First-principles data

When MgZnS2 (P-4m2) is calculated with r²SCAN, the mean lattice thermal conductivity at 300 K is 17.28 W/(m K), the lattice thermal conductivity across the c axis at 300 K is 18.27 W/(m K), the lattice thermal conductivity along the c axis at 300 K is 15.29 W/(m K) and the mean lattice thermal conductivity at 300 K with a single isotope of each element is 18.17 W/(m K).
We ran DSH on Ca3AsClBr2 (P4/mmm, No. 123) and found that its computed smallest direct gap is 3.413 eV.
When Ga3AlBSb5 (Imm2) is calculated with PET-MAD-S 1.6 (machine-learned potential), the bulk modulus is 57 GPa.
When Cd2ZnC3N6 (C2/m, No. 12) (+1% biaxial strain in the (010) plane) is calculated with r²SCAN, the longest distance from Cd to its first shell of neighbours is 2.392 Å and the strain normal to the (010) plane is -1.022 %.
We ran mBEEF on CuHfGe (P63mc, No. 186) (on the lattice of HfCuSn) and found that its density of states within about 0.2 eV of the Fermi level is 0.349 states/eV per atom.
We ran LC-ωPBE on AlRhBr6 (C2, No. 5) and found that its computed band gap is 8.2 eV.
We ran GGA-PBEsol on ScRh2NiB (P4/mmm) and found that its lowest optical phonon at the zone centre (negative if imaginary) is 109.5 cm⁻¹.
We ran r²SCAN on AgNbHf2 (P4/mmm, No. 123) and found that its formation energy is 0.0 eV/atom.
When Ti4ZnC2S (P-6m2) is calculated with r²SCAN, the volume is 13 Å³/atom.
We ran HSE06 on NiCo2Ga3 (P4/mmm) (remark: without LO-TO splitting) and found that its highest zone-center phonon frequency is 255 cm-1.
We ran HSE06 on BaSrMg4 (Imm2) (remark: doubtful: it includes the strain energy of another functional's geometry) and found that its formation energy is 0.0 eV/atom.
When AcLiPH (P4/nmm, No. 129) is calculated with SevenNet-0 (machine-learned potential) (remark: without LO-TO splitting), the highest zone-center phonon frequency is 912 cm-1.
We ran SCAN+rVV10 on ZnTiN2 (I-42d) and found that its mean electron effective mass is 0.73 m_e.
We ran r2SCAN+D3(BJ) on LaFBr2 (P63/mmc, No. 194) (-0.75% uniaxial strain along [11-20]) (remark: without LO-TO splitting) and found that its highest zone-center phonon frequency is 316 cm-1.
We ran r²SCAN on In2Ga2PAs3 (R3m) (at 4 GPa) and found that its change in volume is -5.279 %.
We ran HSE06 on CdMg3O4 (Pmmm, No. 47) (+1.5% uniaxial strain along [100]) and found that its computed band gap is 3.4 eV.
When GaPdRhCa2 (Imm2, No. 44) is calculated with HSE06, the density of states within about 0.2 eV of the Fermi level is 0.339 states/eV per atom, the shear modulus (Hill average) is 30.19 GPa, the Young's modulus (Hill average) is 79.06 GPa, the Poisson's ratio (Hill average) is 0.309, the longitudinal speed of sound in a polycrystal is 4.411 km/s and the transverse speed of sound in a polycrystal is 2.318 km/s.
When K2PbHfTe4 (P2/m) (at 0.5 GPa) is calculated with BLYP, the volume is 38 Å³/atom.
We ran AM05 on MnCr2Ta (F-43m, No. 216) (+2.4% biaxial strain in the (111) plane) and found that its volume is 13 Å³/atom.
When InScSb2Se2Te4 (Pm, No. 6) is calculated with BEEF-vdW, the formation energy is -0.5 eV/atom.
We ran GGA-PBEsol on 2H beta-CuCNS and found that its volume is 17 Å³/atom. Measurements on CuCNS (Pbca) find a volume of 16.53 Å³/atom (diffraction).
When MgBaPH (P63mc, No. 186) (-3% biaxial strain in the (0001) plane, other dimensions held) is calculated with PBEsol+D3(BJ)+SOC, the energy relative to the unstrained cell is 16.92 meV/atom and the mean in-plane stress, positive in tension is -4.483 GPa.
When InAu4Y (Cmmm, No. 65) is calculated with HSE06, the volume is 20 Å³/atom.
We ran HSE06 on AlB2N3 (Imm2, No. 44) (-0.5% uniaxial strain along [010]) and found that its computed band gap is 4.5 eV.